## Mg2CuGaSe4 [#40]
AK13 results
calculated band gap: 0.82 eV

## HfSnS2Te2 [P-3m1], -2% biaxial strain in the (0001) plane
r2SCAN+rVV10 results
calculated band gap: 0.00 eV

## Si2GeO6 [#5]
HSEsol results
calculated band gap: 6.62 eV

## Ba2ZnAl [#44], -1.5% biaxial strain parallel to (100)
N12 results
calculated band gap: 0.00 eV

## C10H4Br2N4S4 [#14], at 2 GPa
rVV10 results
calculated band gap: 1.17 eV

## Mo2ZnO4 [#227], uniaxially strained by -0.75% along [110]
WC results
calculated band gap: 0.00 eV

## Co3Pd [P63/mmc], no spin
r²SCAN results
calculated band gap: 0.00 eV

## Sr2Cu2BiSb [#115], same cell size and shape as Ca2Cu2BiSb
BEEF-vdW results
calculated band gap: 0.00 eV

## B3AlSb3As [#25]
r2SCAN+rVV10 results
remark: doubtful: the gap is so narrow that the bands may be crossed or inverted
calculated band gap: 0.04 eV

## BaCu2SnGe [#107], -1.2% biaxial strain parallel to (001)
r²SCAN results
calculated band gap: 0.00 eV

## XeF4 [#87], strained +1.5% in shear between [001] and [110]
DD-r2SCANH results
calculated band gap: 7.93 eV

## SrCaTi4O8 [Amm2]
HSE06 results
remark: doubtful
calculated band gap: 0.74 eV

## K2SrZn2Se3S [#1], P1 ordering, 44% unlike pairs
PBEsol results
remark: doubtful: it relaxed to a cell whose proportions differ from the given one's by over 8%
calculated band gap: 1.62 eV

## TiNbGe2Si2 [#5], uniaxially strained by -1.6% along [010]
optB88-vdW results
calculated band gap: 0.00 eV

## Ge5Se5S [#8]
HSE06 results
calculated band gap: 0.00 eV

## PbPtO4 [#109], same cell size and shape as SnPtO4
B3PW91 results
calculated band gap: 2.64 eV

## RaVSeO6 [#149], at 6 GPa
r²SCAN results
calculated band gap: 0.00 eV

## Ti4CoCu8Al3 [P4/mmm], at 8 GPa
LDA results
calculated band gap: 0.00 eV

## ordered PtSn0.5Ge0.5Se [#4], -4.5% biaxial strain parallel to (001)
HSE06 results
calculated band gap: 0.85 eV

## NaFeF3 [#63], uniaxially strained by +2% along [010]
PBEsol results
calculated band gap: 0.00 eV

## NaZn2AlSe4 [I-42m]
HSE06 results
calculated band gap: 2.71 eV

## W5Al2C3 [#166], at 10 GPa
r²SCAN results
calculated band gap: 0.00 eV

## Zr2AgGa3 [R-3m]
WC results
calculated band gap: 0.00 eV

## LiAgAuTaTe4 [#16]
LDA results
calculated band gap: 0.87 eV

## ordered Ge0.8Si0.2C [#160], at 2 GPa
rev-vdW-DF2 results
calculated band gap: 0.00 eV

## Ac2SiI2 [#164], same cell size and shape as Ac2SiBr2
LDA (VWN) results
remark: doubtful: the gap is so narrow that the bands may be crossed or inverted
calculated band gap: 0.07 eV

## NbWMoTe6 [P3m1]
HSE06 results
calculated band gap: 0.00 eV

## IrAlF6 [#148]
LC-ωPBE results
calculated band gap: 10.66 eV

## ordered Cu2ZnSn0.5Ge0.5Se4 [#5], at 1 GPa
TPSSh results
calculated band gap: 0.76 eV

## CH8AsN3O4 [#14], at 2 GPa
HSE06+D3 results
calculated band gap: 5.74 eV

## Pb2Ti4O9F2 [C2/m], +2% biaxial strain in the (010) plane, other dimensions held
PBE0 results
calculated band gap: 4.46 eV
lab value: unstrained Pb2Ti4O9F2 (C2/m): band gap 3.0 eV (powder, UV-visible diffuse reflectance)

## C16H11ClO [#1], -1% biaxial strain parallel to (001)
r2SCAN+D3(BJ) results
calculated band gap: 2.36 eV